First-principles data

Calculations on calcium difluoride (CaF2) in Fm-3m (+2% biaxial strain in the (110) plane) with r2SCAN+D3(BJ) yield a strain energy of 4.999 meV/atom and a half-trace of the in-plane stress tensor (compression negative) of 2.937 GPa.
Calculations on barium orthothiosilicate (Ba2SiS4) in P21/m (on the lattice of Sr2SiS4) with PBEsol yield a calculated energy gap of 2.65 eV.
Calculations on HfMoCo4 in F-43m with LDA yield an electronic density of states near the Fermi level (within about 0.2 eV) of 1.649 states/eV per atom.
Calculations on Mg2CaI6 in C2/m with r2SCAN+D4 (remark: doubtful) yield a CBM effective mass of 0.80 m0.
Calculations on NbAs in R3m with HSEsol yield a V/N of 17.1 Å^3/atom. Measurements on NbAs (I41md) find a volume of 17.39 Å³/atom (diffraction).
With r2SCAN, we obtain for ordered In0.2Ga0.8P in Imm2 (remark: doubtful) a CBM effective mass of 0.33 m0.
With PET-MAD-S 1.6 (machine-learned potential), we obtain for IrCoGe2 in Pmn21 (+2% uniaxial strain along [010]) (remark: without LO-TO splitting) a top zone-centre optical mode of 286 cm-1.
Calculations on Ti2Ta2SeS in Imma with HSE06+D3(BJ) yield a V/N of 16.2 Å^3/atom.